compound & space group & system & functional & remark & result & measured \\
\hline
inverse trirutile Cr2WO6 & - & - & Boltzmann equation in r²SCAN & without scattering by spins & anisotropy factor κ_lat(max)/κ_lat(min) at room temperature from the BTE with the r2SCAN meta-GGA 1.04; r2SCAN BTE phonon thermal conductivity κph in the direction of poorest heat conduction at room temperature 23.54 W/(m K); κl,avg at room temperature (r²SCAN) 23.8 W/(m K) & - \\
CaRh3Ge7 & R-3c & - & r²SCAN & - & hyperbolic window width ΔE 0.00 eV; C* 2; L* 77; red–green coordinate a* 1; color coordinate b* -1; lowest of the three principal plasma energies 2.15 eV & - \\
SrZnMn(PO4)2 & P-1 & (01-1) facet & r²SCAN+U & - & surface formation energy 0.48 J/m^2 & - \\
Cu2ZnSiTe3S & P1 & - & r²SCAN & - & calculated minimum direct band gap 1.02 eV & - \\
Mg3Ge9B36C & R3m & - & HSEsol & - & calculated minimum direct band gap 1.67 eV; D_calc 3.82 g/cm3; energy relative to competing phases 22 meV atom⁻¹ & - \\
alpha-KNO3 & Pnma & - & r²SCAN+rVV10 & - & shear modulus 10 GPa; Young's modulus 27 GPa & shear modulus = 7.17 GPa, Young's modulus = 18.9 GPa \\
La11Ir4In9 & Cmmm & - & r²SCAN & - & shear modulus 28 GPa; Young's modulus 73 GPa & - \\
monoclinic Cu2SiS3 & Cc & - & r²SCAN+rVV10 & - & shear modulus 39 GPa; Young's modulus 103 GPa & - \\
Bi4Se3S3 & Pmc21 & - & a photodiode's simulation (drift-diffusion, with HSE06's gap and carriers and r²SCAN+rVV10's spectrum) & - & photodiode 3 dB bandwidth 4.65 GHz; efficiency-bandwidth product 1.62 GHz; photodiode saturation current density 8810.6 A/cm²; quantum efficiency under 940 nm illumination 35 % & - \\
PtZnGe & Pnma & - & r²SCAN, with independent particles & - & thin-film extinction coefficient (k) at λ = 365 nm 2.65; film RI at 365 nm 2.81 & - \\
Er3CSe2 & Immm & - & GGA-PBEsol & - & minimum eigenvalue of the electron-phonon resistivity tensor ρe-ph at room temperature 37.31 uOhm cm; maximum-to-minimum directional resistivity ratio 1.69; Ziman resistivity ρe-ph at T = 77 K 9.58 uOhm cm; phonon-limited (1/ρ)(dρ/dT) at room temperature 0.357 % per K; Drude relaxation time at room temperature 6.3 fs; Drude plasma frequency ωp from PBEsol 4.04 eV & - \\
La2SiP & Cmcm & - & LDA & - & magnetic moment per atom 0.00 μB per atom & - \\
CaLa2Sb2 & I4/mmm & - & r²SCAN+rVV10 & - & formation energy from the elements -1.24 eV/atom & - \\
AgRhS2 & R3m & - & r²SCAN+rVV10 & - & magnetic moment per atom 0.00 μB per atom & - \\
CaNi3 & R-3m & (01-12) facet & r²SCAN & - & work function φ 3.49 eV & - \\
UNi4Pt & F-43m & - & r²SCAN & - & shear modulus 80 GPa; Young's modulus 212 GPa & - \\
Cs3B3Se10 & P-1 & - & r²SCAN+rVV10 & - & magnetic moment per atom 0.00 μB per atom & - \\
Ca2CoIrO6 & P21/c & - & time-dependent r²SCAN & - & main EELS peak energy (TDDFT) 36.0 eV & - \\
YAlC & Cmcm & - & rev-vdW-DF2 & - & cell volume per atom 16.2 Å³/atom & - \\
CePa2O7 & R-3m & - & r²SCAN+rVV10 & - & cell volume per atom 13.4 Å³/atom & - \\
Ca3PbSe4 & Pm-3m & - & r²SCAN's bands fitted to HSE06's (with spin-orbit coupling) & - & band-gap energy of the bands employed, from HSE06 with spin-orbit coupling (SOC) 0.25 eV & - \\
LaRu2C2 & Fddd & - & r²SCAN & - & B0 215 GPa & - \\
HgC4F6 & P-1 & - & HSE & - & calculated bandgap energy 4.97 eV & - \\
red ZnP2 & - & - & first-order quasi-harmonic phonons in HSE06 (with r²SCAN's k-mesh correction) & - & mean atomic volume at room temperature from the HSE06 hybrid functional with lattice vibrations included 20.16 Å³/atom; degree of cancellation of the positive part of the thermal expansion by negative-γ phonon modes at room temperature with the HSE06 hybrid functional 1 % & volume = 19.82 Å³/atom (diffraction) \\
Mg2InSbN4 & Pc & - & HSE & - & calculated bandgap energy 2.34 eV & - \\
TiTcSn4 & I4/mcm & - & r²SCAN & - & maximum magnetic moment on an individual atom 0.92 μB; saturation magnetization 0.00 T; unsigned degree of spin polarisation at EF 0.00 %; FM stabilisation energy against the most favourable competing order -33 meV per magnetic atom & - \\
La3CSb & Cmcm & (131) surface & r²SCAN & - & surface formation energy 0.60 J/m^2 & - \\
InAlO3 & P63/mmc & - & DD-r²SCANH with spin-orbit coupling & - & DD-r²SCANH direct–fundamental gap difference Eg,dir − Eg 0.32 eV & - \\
Hf7B6CN2 & Cmmm & - & r²SCAN & - & phonon MFP at 50% of cumulative κL at room temperature from the Boltzmann transport equation with r2SCAN 68.8 nm; four-phonon contribution to the total scattering rate of heat-carrying phonons at room temperature (BTE, r2SCAN) 9.5 % & - \\
Gd3YO6 & R-3 & - & Boltzmann equation in r²SCAN & without scattering by spins & anisotropy factor κ_lat(max)/κ_lat(min) at room temperature from the BTE with the r2SCAN meta-GGA 1.10; r2SCAN BTE phonon thermal conductivity κph in the direction of poorest heat conduction at room temperature 9.52 W/(m K); κl,avg (300 K, phonon BTE, r2SCAN) 10.13 W/(m K) & - \\
CdZnS2 & P-4m2 & - & Boltzmann equation in r²SCAN+rVV10 & - & anisotropy factor κ_lat(max)/κ_lat(min) at room temperature from the BTE with the r2SCAN meta-GGA 1.12; r2SCAN BTE phonon thermal conductivity κph in the direction of poorest heat conduction at room temperature 12.44 W/(m K); average frequency-normalised phonon broadening at room temperature from r2SCAN including dispersion interactions 0.9 %; κl,avg (300 K, phonon BTE, r2SCAN) 13.48 W/(m K) & - \\
chalcopyrite CuBS2 & - & - & HSE & - & formation energy from the elements -0.46 eV/atom & - \\